First-principles data

compound  symmetry  case  method  remark  result  observed
Mn2Fe3Rh2Ni3  P4/mmm, no. 123  -  PBEsol  -  net magnetic moment μ 1.17 Bohr magnetons per atom  -
Cu2GaInO4  P-3m1  -  SevenNet-l3i5 (machine-learned potential)  -  lowest ω_opt(Γ) (< 0 if imaginary) 46.77 cm-1  -
Ni4ZnO8  R-3m, no. 166  -  PBEsol  -  average volume per atom 10.4 Å³/atom  -
CuAsSe4  C2/c, no. 15  -  AM05  -  D(E) averaged from about 0.4 eV below to about 0.4 eV above EF 0.284 states/eV per atom  -
triclinic Mg2V2O7  -  uniaxial ε_[010] = +1%, ε⊥ = 0  r2SCAN  -  calculated electronic band gap 3.13 eV  -
AlB2-type HfB2  P6/mmm, no. 191  +3% [1-100] uniaxial strain  PBEsol  -  average volume per atom 10.0 Å³/atom  unstrained HfB2 (P6/mmm): volume 9.90 Å³/atom (diffraction)
HfTiTl4Al6  I-42m, no. 121  -  HSE06  -  calculated electronic band gap 0.00 eV  -
Ba2MgAs2  Cmc2_1, no. 36  -  PET-OMat-S (machine-learned potential)  -  E_f -1.03 eV per atom  -
URhSi5  P4/mmm, no. 123  -  r2SCAN  -  D(E) averaged from about 0.2 eV below to about 0.2 eV above EF 0.657 states/eV per atom; elastic constant C11 258.4 GPa; elastic constant C12 65.63 GPa; elastic constant C13 95.31 GPa; elastic constant C33 244.3 GPa; elastic constant C44 -28.59 GPa  -
TlGeBiI6  P312, no. 149  -  PBEsol  without LO-TO splitting  highest phonon wavenumber at q = 0 (without LO–TO splitting) 141 cm-1  -
RbCuAlF6  P312  -  HSEsol  -  calculated electronic band gap 0.00 eV  -
CrB-type VB  Cmcm  -  r2SCAN  -  average volume per atom 9.0 Å³/atom  volume 9.16 Å³/atom (295 K, diffraction)
Ni2W2Si3Ge  P4mm  -  r2SCAN  -  a 3.042 Å; c-axis lattice parameter 11.20 Å; mass per unit volume 10.28 g/cm3; mean distance to the closest neighbouring atom 2.529 Å; shortest Si–neighbor distance in the first coordination shell 2.458 Å; longest Si–neighbour distance in the first coordination sphere 3.042 Å  -
Fe2CoGe  P4/mmm, no. 123  -  r2SCAN  doubtful  bulk modulus B 143 GPa  -
CdSiP2  I-42d  -  GW (G0W0 from r2SCAN)  -  calculated minimum direct energy gap 2.029 eV  smallest direct gap 2.65 eV (298 K)
Ru4LiGaGe2  P4/mmm, no. 123  -  PET-OMat-S (machine-learned potential)  -  elastic constant C44 92.36 GPa; Voigt-Reuss-Hill Poisson ratio ν_VRH 0.301; polycrystalline longitudinal sound velocity 5.586 km s⁻¹; polycrystalline transverse sound velocity 2.979 km s⁻¹; elastic Debye temperature θD 416.4 K  -
V8CrFe3  C2/m, no. 12  -  r2SCAN  doubtful  D(E) averaged from about 0.4 eV below to about 0.4 eV above EF 0.889 states/eV per atom; DOS spin polarization near EF 25.62 %; largest local spin magnetic moment μ_spin 1.785 Bohr magnetons  -
V4W  R-3m, no. 166  -  PET-OMat-S (machine-learned potential)  -  lowest ω_opt(Γ) (< 0 if imaginary) 164.5 cm-1  -
Mg3Ag4Al  I4/mmm  -  PBEsol  -  lowest ω_opt(Γ) (< 0 if imaginary) 57.94 cm-1  -
ZrNbSnS6  P3m1  -  r2SCAN+rVV10  -  D(E) averaged from about 0.2 eV below to about 0.2 eV above EF 0.288 states/eV per atom  -
BaTiP2  R-3m, no. 166  -  OFR2  -  average volume per atom 22.2 Å³/atom  -
Au2CdGeSe3Te  Cm, no. 8  -  PBEsol  -  D(E) averaged from about 0.2 eV below to about 0.2 eV above EF 0.052 states/eV per atom  -
Mn5FeC2  Pmn2_1, no. 31  P = 6 GPa  PBEsol  -  average volume per atom 8.6 Å³/atom  -
YLuCr2O8  I-4m2  no spin  OFR2  -  D(E) averaged from about 0.4 eV below to about 0.4 eV above EF 0.783 states/eV per atom  -
Ag3AsS4  I-42m  -  HSE06  -  calculated electronic band gap 1.56 eV  -
ZnSnSeTe  P3m1, no. 156  at the lattice parameters of CdSnSeTe  LDA  doubtful: the gap is so narrow that the bands may be crossed or inverted  calculated minimum direct energy gap 0.404 eV  -
Ba2TlP2  Cmc2_1, no. 36  -  optB88-vdW  doubtful  D(E) averaged from about 0.2 eV below to about 0.2 eV above EF 0.314 states/eV per atom  -
CaB4O7  Cmcm, no. 63  +2.4% biaxial strain parallel to (001)  mTASK  -  hole conductivity effective mass (directional harmonic mean) 2.925 m_0  -
MnFe4  C2/m, no. 12  +3.6% biaxial strain parallel to (001)  r2SCAN  -  net magnetic moment μ 2.76 Bohr magnetons per atom  -
Ca4PbBi2O2  Pmm2, no. 25  -  LAK  -  hole conductivity effective mass (directional harmonic mean) 0.176 m_0  -
K2CrAs2O8  Pba2  -  PBE+U  -  a 8.639 Å; lattice parameter b 8.831 Å; c-axis lattice parameter 5.728 Å  -
Sr3Al2O6  I4/mmm, no. 139  +1.2% biaxial strain parallel to (100)  r2SCAN  -  hole conductivity effective mass (directional harmonic mean) 1.092 m_0; energy difference ΔE with respect to the unstrained lattice 1.943 meV per atom; avg. in-plane stress (+ = tension) 2.113 GPa  -